compound; symmetry; system; functional; remark; result; measured
NiSnAs2; R3m; (11-20) surface, 8.0 Å film; LDA; -; E_vac − EF 4.46 eV; -
ScSbGe2Se5; P3m1; -; r²SCAN; doubtful; electron effective mass m* 0.34 m_0; -
Sr3MgIrO6; R-3c; -; r²SCAN; -; magnetic moment per atom 0.09 μB/atom; -
ordered Mg0.6Zn0.4O; C2/m; neutral zinc vacancy (V_{Zn}), 30-atom cell, chemical potentials of the pure elements; SevenNet-0+D3(BJ) (machine-learned potential); -; formation energy 4.50 eV; -
Cs2Nb2I3Br3; Amm2; Cl substituting for I (5-fold site), 1 in 9; r²SCAN; doubtful: it includes the strain energy of another functional's geometry; substitution energy E_sub -0.90 eV; -
HfS2Se2Zr; P3m1; sulfur-site chlorine (Cl_{S}) (next to 3 Zr), 1 in every 8 substituted; PBE+D3(BJ); -; "theoretical max. energy gap near EF 0.312 eV; theoretical gap between the highest occupied and lowest unoccupied levels 0.000 eV"; -
AsO4P; Pnma; sheet, 1-layer; r²SCAN+D3(BJ); -; ionisation energy 9.13 eV; -
Pt2LiAg3H4 (platinum lithium silver hydride); C2; -; GGA-PBEsol; doubtful; average Li nearest-neighbor distance 2.115 Å; -
Au; -; -; GGA-PBE; doubtful: the k-mesh, or the interpolation on it, may be too coarse; density of states N(E) averaged over approximately EF ± 0.4 eV 0.343 states/eV per atom; -
MgCd2S3 (magnesium cadmium sulfide); Imm2; (0 1 0) surface, 18.4 Å thin film; r²SCAN; -; surface energy per unit area 0.49 J m-2; -
Mg4SiGe; R-3m; (11-20) surface, 9.0 Å film; GGA-PBE; -; ionisation energy 3.83 eV; -
Ba2YTaO6; Fm-3m; (110) surface, 8.9 Å film; r²SCAN; -; theoretical energy band gap 2.67 eV; bulk Ba2YTaO6 (Fm-3m): band gap = 4.6 eV (powder, diffuse reflectance)
Mo2SSe3; P3m1; neutral Mo vacancy (next to 3 S and 3 Se), 24-atom cell, from the pure elements; LDA; doubtful: it includes the strain energy of another functional's geometry; formation energy 5.91 eV; -
CdSSeZn; P3m1; selenium-site phosphorus (P_{Se}) (next to 1 Cd and 3 Zn), 1 in every 8 substituted; LDA; -; "a 3.954 Å; lattice parameter c 13.31 Å; average distance from the impurity site to the 4 nearest atoms 2.329 Å; volumetric strain based on volume per atom -1.233 %"; -
ordered CdSe0.5S0.5(1 0 0); Pmn21; 6.4 Å thin film; PET-MAD-S 1.6+D3(BJ) (machine-learned potential); -; surface energy per unit area 0.56 J m-2; -
intermetallic YGaPb; P-62m; -; LDA; doubtful; density of states N(E) averaged over approximately EF ± 0.2 eV 0.521 states/eV per atom; -
ZrO2 (zirconium oxide); P42/nmc; (1 0 0) surface, 5.4 Å thin film; GGA-PBE; -; ionisation energy 4.95 eV; -
intermetallic Mn3Sn(0001); P63/mmc; 8.5 Å thin film; GGA-PBE; -; magnetic moment per atom 1.58 μB/atom; -
intermetallic Cu3Al(0 1 0); P21/m; 5.4 Å thin film; EAM (force field); -; surface energy per unit area 1.50 J m-2; -
C54-Si2Ti; -; -; GGA-PBEsol; -; "a 4.762 Å; cell length b 8.182 Å; lattice parameter c 8.498 Å; mass per unit volume 4.174 g/cm³; mean nearest-neighbour (NN) spacing 2.523 Å; smallest interatomic separation 2.517 Å"; a = 4.8, b = 8.27, c = 8.55 Å (quoted from Rosenkranz and Frommeyer, on the paper's own axes), density = 4.07 g/cm³
C2GePb; P3m1; -; GGA-PBE; -; bulk elastic modulus 116 GPa; -
AgFeAs (silver iron arsenide); P4/nmm; (0 0 1) surface, 6.1 Å thin film; LDA; doubtful; E_vac − EF 3.93 eV; -
NbWS4 (niobium tungsten sulfide); P-6m2; sulfur-site bismuth (Bi_{S}) (next to 3 Nb), 1 in every 16 substituted; MACE-MPA-0 (machine-learned potential); doubtful: it includes the strain energy of another functional's geometry; substitution energy E_sub 1.34 eV; -
MnVO4 (manganese vanadium oxide); Cmmm; -; GGA-PBEsol; without LO-TO splitting; highest-frequency Γ mode without LO–TO splitting 706 cm^-1; -
GaSb (gallium antimonide); I-4m2; (1 0 0) surface, 13.6 Å thin film; r²SCAN; -; surface energy per unit area 0.42 J m-2; -
LaYNb2O8 (lanthanum yttrium niobium oxide); C2; oxygen-site nitrogen (N_{O}) (site 4 of 4), 1 in every 16 substituted; RPBE; -; "net spin magnetization integrated over the cell 1 Bohr magnetons; largest local magnetic moment (spin contribution) 0.529 Bohr magnetons"; -
MoSTe7W3; Pm; sheet, 2 monolayers; PBE+D3(BJ); -; density of states N(E) averaged over approximately EF ± 0.2 eV 0.275 states/eV per atom; -
ordered Cd0.25Mg0.75Se; P-43m; -; GGA-PBE; -; "mass per unit volume 3.772 g/cm³; mean nearest-neighbour (NN) spacing 2.607 Å; a 6.043 Å; Mg–neighbour distance averaged over the 4 closest atoms 2.596 Å"; -
ScZnAlO4 (scandium zinc aluminum oxide); R3m; (11-20) surface, 4.9 Å thin film; HSEsol; -; electron affinity χ 3.00 eV; -
Li3Ga2AlO6 (lithium gallium aluminum oxide); C2/m; (1 0 0) surface, 12.9 Å thin film; HSE06@PBE; -; ionisation energy 6.49 eV; -
BaSi2; P6/mmm; -; PET-MAD-S 1.6 (machine-learned potential); -; V/N 25.0 Å³/atom; volume = 26.87 Å³/atom (diffraction)
K2Li8NbO10Ta; P1; -; vdW-DF2; doubtful; direction-averaged hole mass mh (harmonic mean) 2.683 m_0; -